DFT results

We ran PBEsol on MgPbF<sub>6</sub> (#148) (on the lattice of CdPbF6) and found that its computed band gap is 2.86 eV. When Ba3InN3 (P63/m) is calculated with HISS, the computed band gap is 1.41 eV. We ran PBEsol on CsK2Sb (Fm-3m) (-2% biaxial strain in the (001) plane) and found that its computed band gap is 1.10 eV. As measured, unstrained CsK2Sb (Fm-3m) has a band gap of 1.0 eV. When AuCuAl<sub>2</sub>O<sub>4</sub> (#187) is calculated with r²SCAN, the computed band gap is 1.38 eV. We ran evGW0@PBEsol on wurtzite GaP (P63mc) (at 0.5 GPa) and found that its computed band gap is 2.26 eV. In experiments on GaP (P63mc), the band gap is 2.19 eV (nanostructure, film, 10 K, photoluminescence excitation). We ran GW (G0W0@r2SCAN) on ZrGe<sub>2</sub>C<sub>3</sub> (#44) (on the lattice of ZrSi2C3) and found that its computed band gap is 1.06 eV. When V4FeW3 (Im-3m) is calculated with AM05, the computed band gap is 0.00 eV. We ran WC on KSrP (F-43m) and found that its computed band gap is 1.15 eV. When normal spinel magnesium aluminium oxide is calculated with AM05, the computed band gap is 5.31 eV. We ran PBEsol+D3(BJ) on Cd<sub>2</sub>ZnSe<sub>3</sub> (#119) (at 6 GPa) and found that its computed band gap is 0.76 eV. Measurements on Cd2ZnSe3 (alloy, P63mc) at ambient pressure find a band gap of 1.99 eV (295 K, photoluminescence). We ran HSE06 on GaAsSSe<sub>3</sub> (#1) and found that its computed band gap is 2.13 eV. When AlGa<sub>3</sub>N<sub>2</sub>PAs (#8) is calculated with r²SCAN, the computed band gap is 0.00 eV.